1. tetragonal SnInLa₄Si₄ (P4/m), at 3 gigapascals: r2SCAN average volume per atom 25 A^3/atom
2. cubic GaMn (Pm3̄m): PBE total magnetic moment per atom 0.9 μ_B/atom
3. trigonal lanthanum scandate (P3m1): SCAN hole effective mass (harmonic mean over directions) 2.018 m₀
4. SnPtS4, sheet, +0.5% biaxial strain in its plane: PBE E_strained − E_unstrained 0.446 meV per atom, average in-plane stress (tensile positive) 0.482 N/m
5. orthorhombic AlIn (Cmmm): PBEsol theoretical bandgap energy 0.0 eV
6. hexagonal TiMo₂WSe₈ (P6̄m2): PBE+D3(BJ) crystal density 7.303 g/cm^3, mean nearest-neighbour distance 2.533 Å, lattice parameter a 3.314 Å, lattice parameter c 25.23 Å, average distance from the Ti site to its 6 nearest neighbors 2.528 Å
7. hexagonal ZnPbS₂ (P6̄m2): vdW-DF-C09 (remark: doubtful: the gap is so narrow that the bands may be inverted) hole effective mass (harmonic mean over directions) 1.183 m₀
8. trigonal mercury sulfide (P3₁21): SevenNet-l3i5 (machine-learned potential) heat of formation 0.0 eV per atom; vs lab value: formation enthalpy -13.9 kcal/mol, or -0.3014 eV/atom (cinnabar (red))
9. wurtzite cadmium telluride: PET-OMat-S (machine-learned potential) average volume per atom 36 A^3/atom; vs lab value: CdTe (F-43m): volume 34.01 Å³/atom (diffraction)
10. tetragonal ZnMgF₄ (P4̄2₁m), -1% equibiaxial strain in (001): PBE average volume per atom 12 A^3/atom
11. TiVGe4 (F222): PET-OMat-S (machine-learned potential) lowest optical-branch frequency at the BZ center (negative for an imaginary mode) 94.91 1/cm
12. trigonal Al₂In₂N₃Sb (P3m1), -3% equibiaxial strain in (0001): r2SCAN+D3(BJ) electronic density of states near the Fermi level (within about 0.2 eV) 0.110 states/eV per atom, E_strained − E_unstrained 29.13 meV per atom, average in-plane stress (σxx + σyy)/2 (tensile > 0) -9.923 GPa
13. lead telluride, two-dimensional crystal, lattice parameters set to SnTe values: LDA lowest optical-branch frequency at the BZ center (negative for an imaginary mode) 37.13 1/cm
14. tetragonal aluminum niobate (P4̄m2), at 8 gigapascals: optB88-vdW (remark: doubtful) me* 0.74 m₀
15. monoclinic Zn₃MgO₄ (Pm): PBE theoretical minimum direct band gap 1.287 eV; vs lab value: Zn3MgO4 (alloy, P63mc): band gap 3.83 eV (film, optical absorption)
16. B1 calcium selenide, +1.12% [001]/[110] shear strain: PBE+D3(BJ) E_strained − E_unstrained 0.267 meV per atom, σ_shear 0.303 GPa
17. V3CrO8 (C2/m): PET-OMat-S (machine-learned potential) lowest optical-branch frequency at the BZ center (negative for an imaginary mode) 120.3 1/cm
18. monoclinic Al₂Ga₂GeO₈ (C2/m), +1% strain applied along the [010] axis: r2SCAN+rVV10 hole effective mass (harmonic mean over directions) 2.906 m₀
19. simple cubic bismuth: LDA elastic modulus C44 8.14 GPa, Poisson's ratio (Hill) 0.322; vs lab value: Bi (R-3m): Poisson's ratio 0.33 (isotropic)
20. hexagonal In₄SeS₃ (P6̄m2): r2SCAN+D3(BJ) crystal density 4.834 g/cm^3, mean nearest-neighbour distance 2.552 Å, lattice parameter a 3.908 Å, lattice parameter c 32.96 Å
21. tetragonal MnTiPb₂O₆ (P4/mmm): PET-OMat-S (machine-learned potential) Hill shear modulus 83.49 GPa, E_Hill 211.9 GPa, elastic modulus C11 237.4 GPa, elastic modulus C12 107.7 GPa, elastic modulus C13 104.9 GPa, elastic modulus C33 266.8 GPa
22. trigonal CSi₅ (P3m1): PET-OMat-S (machine-learned potential) elastic modulus C44 57.99 GPa, Poisson's ratio (Hill) 0.245, HV (empirical estimate) 9.164 GPa, longitudinal sound velocity vl (polycrystalline) 8.474 km/s, polycrystalline shear wave velocity 4.923 km/s, θD from the mean sound velocity 634.4 K
23. hexagonal SnGe₃ (P6₃mc), +3% axial strain along [0001] at fixed cross-section: r2SCAN theoretical bandgap energy 0.0 eV
24. rock-salt zinc oxide (Fm3̄m): PBEsol bulk modulus B0 188 GPa; vs lab value: bulk modulus 194 GPa (powder, 300 K, high-pressure X-ray diffraction)
25. monoclinic Ge₃Si₅ (Cm), at 2 gigapascals: LDA average volume per atom 20 A^3/atom
26. Fe2CoPt (Cmmm), on the lattice of Fe2CoNi: PBE electronic density of states near the Fermi level (within about 0.2 eV) 0.962 states/eV per atom, average band velocity magnitude at EF 2.984 10⁵ m/s, spin polarization P close to the Fermi level -23.40 %, max. atomic spin moment ms 2.467 Bohr magnetons
27. tetragonal TiSnBa₂O₆ (I4/mmm), lattice parameters set to Pb₂SnTiO₆ values: PBEsol (remark: without LO-TO splitting) ω_max(Γ) 785 1/cm
28. rhombohedral thallium bismuth sulfide (R3̄m), at 2 gigapascals: MACE-MPA-0 (machine-learned potential) average volume per atom 27 A^3/atom; vs lab value: TlBiS2 (R-3m) at ambient pressure: volume 26.59 Å³/atom (295 K, diffraction)
29. PbSb2O6-type CaSb2O6 (P-31m), +0.75% uniaxial strain along [1-100]: SevenNet-0 (machine-learned potential) average volume per atom 14 A^3/atom; vs lab value: unstrained CaSb2O6 (P-31m): volume 13.27 Å³/atom (294 K, diffraction)
30. rhombohedral GeSc₂Se₂Te₂ (R3m): rVV10 lowest optical-branch frequency at the BZ center (negative for an imaginary mode) 28.21 1/cm
31. In3NAsSb (P3m1), at 1 GPa: PBEsol electronic density of states near the Fermi level (within about 0.4 eV) 0.153 states/eV per atom
32. Sb₆STe₈, two-dimensional crystal, in-plane εxx = εyy = +1.6%: TPSS theoretical bandgap energy 0.5 eV